LaSAt in No. 166 was studied in DSH, where its computed maximum gap around the Fermi energy equals 3.693 eV and its computed energy gap between occupied and unoccupied states equals 3.693 eV.
the (10-10) Ir2B3 surface in No. 194 (film 10.7 angstroms in thickness) was studied in DFT-LDA (remark: doubtful: it includes the strain energy of another functional's geometry), where its surface energy equals 2.09 J/m2.
The (10-10) surface of LaIrAl in P-62m (6.1 Å film) was studied in r²SCAN, where its surface energy equals 1.14 J/m2.
K on the Cs site in CsF2 in No. 139 (doped with 20% potassium) was studied in r²SCAN, where its electronic density of states near the Fermi level (within about 0.4 eV) equals 0.645 states/eV per atom.
Te on the Bi site in BiGaRbH in No. 156 (doped with 16.7% tellurium) was studied in HSE, where its computed energy gap between occupied and unoccupied states equals 0.000 eV.
Within TM, Pd9NbHf2 in No. 123 is found to have an electronic density of states near the Fermi level (within about 0.4 eV) of 0.758 states/eV per atom.
Within r²SCAN, Cd on the Zn site in ZnMnIn2F6 in No. 225 (on 1 of 4 sublattice sites) is found to have a M_tot per cell of 20 μB and a largest single-site spin moment (m_max) of 4.418 μB.
Within r²SCAN, Al substituting for Ga in TiNb6Ga in Amm2 (1 in 4) is found to have a lattice parameter a of 3.369 Å, a unit-cell parameter b of 9.093 Å, a unit cell dimension c of 9.179 Å, an average nearest-neighbor distance at the 14-coordinate dopant site of 3.041 Å and a per-atom volume change ΔV/V_0 of 0.166 %.
Within rev-vdW-DF2, Al2InSe3 in No. 12 is found to have a formation energy from the elements of -0.63 eV per atom.
Within TM, O on the P site (site 3 of 5) in Nb7TaP8 in No. 35 (doped with 12.5% oxygen) is found to have an electronic density of states near the Fermi level (within about 0.4 eV) of 0.351 states/eV per atom.
Within MGGAC, the (0 0 1) TaBa2O4 surface in No. 139 (film 19.9 angstroms in thickness) is found to have a work function Φ of 2.79 eV.
Sn3Zr5S in No. 193 was studied in r²SCAN, where its electronic density of states near the Fermi level (within about 0.4 eV) equals 0.465 states/eV per atom.
ditungsten boride in No. 140 was studied in SevenNet-0 (machine-learned potential), where its V/N equals 12.5 Å^3/atom. In the lab, it shows a volume of 12.26 Å³/atom (diffraction).
Within HSE, the (1 0 1) Ir5MoV4 surface in No. 123 (film 10.8 angstroms in thickness) (remark: doubtful: it includes the strain energy of another functional's geometry) is found to have a surface energy of 2.86 J/m2.
Within HISS, the (001) surface of HfTaGe in I4/mmm (14.6 Å film) (remark: doubtful) is found to have a work function Φ of 3.15 eV.
Within GGA-PBEsol, the (10-10) surface of Ga3N2P in P31m (15.3 Å film) is found to have a VBM depth below vacuum of 5.42 eV.